Computed values

orthorhombic Ga10NiNd3 (Pmmm) | r2SCAN, harmonic | one-dimensional root-mean-square displacement of nickel at 298 K from r2SCAN 0.082 Å
Li3Ba2AgTe4 (Pmc21) | r2SCAN | magnetization M 0.0 Bohr magnetons per atom
chalcopyrite ZnSnN2 (I-42d) | r2SCAN | formation energy per atom -0.1 eV per atom
tetragonal NiSrSi3 (I4mm) | r2SCAN | formation energy per atom -0.4 eV per atom
monoclinic PdCl2 (P21/c) | r2SCAN with the gap of HSE06, with independent particles | thin-film extinction coefficient (k) at λ = 193 nm 1.05 | film refractive index at 193 nm 1.82
orthorhombic AuZnRbTe2 (Pbcm) | HSE06 | magnetization M 0.0 Bohr magnetons per atom
cubic MgLa3O (Pm-3m) | r2SCAN+rVV10 | shear modulus μ 35 GPa | E-modulus 89 GPa
tetragonal AgCsSe (P4/nmm) | r2SCAN+rVV10 | volumetric mass density 5.94 g/cc | energy relative to the most stable decomposition products 27 meV per atom | cohesive energy per atom 3.00 eV per atom
tetragonal Be4Ni3CoB (I4mm) | a learned potential, on a structure that the potential relaxed and DFT didn't | volume of the MLFF-optimized structure without DFT optimization 8.32 Å^3/atom | energy of formation ΔEf from a machine-learned interatomic potential at the geometry optimized with that potential rather than DFT -0.353 eV per atom | energy relative to competing phases from a machine-learning potential, on a geometry optimized with the potential but not with DFT 52 meV per atom
orthorhombic Sn3ZrO8 (Pmn21) | r2SCAN | r2SCAN-BTE κl ∥ a at 300 K 33.88 W m⁻¹ K⁻¹ | b-axis lattice thermal conductivity at 300 K from the Boltzmann transport equation with r2SCAN 21.45 W m⁻¹ K⁻¹ | κph ∥ c (300 K, BTE, r2SCAN) 21.62 W m⁻¹ K⁻¹ | mean free path above which phonons carry half of the heat at 300 K (Boltzmann transport, r²SCAN) 60.8 nm | κL (avg., isotopically pure, 300 K, r2SCAN-BTE) 26.49 W m⁻¹ K⁻¹ | four-phonon scattering fraction for heat-carrying modes at 300 K from the Boltzmann transport equation with r2SCAN 4.0 %
tetragonal BiY2O (P4/nmm) | r2SCAN | atomic volume 22 Å^3/atom
hexagonal PbBa3O (P63/mmc), (10-10) face | r2SCAN | surface energy 0.6 J m-2
Ba2BiSbO6 (R-3) | derived from HSE06, and from the Bethe-Salpeter equation (on r2SCAN's bands, from G0W0's gap), with any spin-orbit correction | E_opt (lowest bright exciton, with any SOC correction) 3.74 eV
orthorhombic AgGe2P3 (Cmc21) | r2SCAN with the gap of HSE06, with independent particles | thin-film extinction coefficient (k) at λ = 365 nm 2.00 | film refractive index at 365 nm 3.75
orthorhombic Li3B2C6 (Fmm2) | PBEsol | volumetric mass density 2.26 g/cc | energy relative to the most stable decomposition products 18 meV per atom | total density of states (TDOS) at EF 0.12 per eV per atom
orthorhombic AuSr2Si3 (Fmmm) | r2SCAN | shear modulus μ 52 GPa | E-modulus 125 GPa
orthorhombic Zn3Cu5Pt (Imm2) | r2SCAN | atomic volume 13 Å^3/atom
rock-salt CaTe (Fm-3m) | HSE06 | calculated band gap Eg 2.3 eV [experimental value: optical gap 4.1 eV]
rhombohedral SnIn3Ni4Zr4Li3 (R3m), temperature: 300, bands: hse06, carriers: electrons, doping: 19 | perturbation theory (r2SCAN) | high-frequency dielectric constant used as input to AMSET 22.4
tetragonal Cd2PI (I-42d), (102) face | r2SCAN+rVV10 | surface energy 0.5 J m-2
Mg3Si(BO3)2(CO3)2 (R-3) | r2SCAN | magnetization M 0.0 Bohr magnetons per atom
Fe10Co3Si11 (P3) | r2SCAN | formation energy per atom -0.3 eV per atom
beta-Al2TiO5 (Cmcm) | HSE06 | ε∞ 3.63 | minimum optical phonon frequency at q = 0 162 cm-1 | highest Γ-point phonon frequency including LO–TO splitting 975 cm-1 | static birefringence Δn(0) 1.98 | lowest polar transverse optical phonon frequency ωTO 162 cm-1
tetragonal Cu3KO4 (P4/mmm) | r2SCAN+U | formation energy per atom -0.9 eV per atom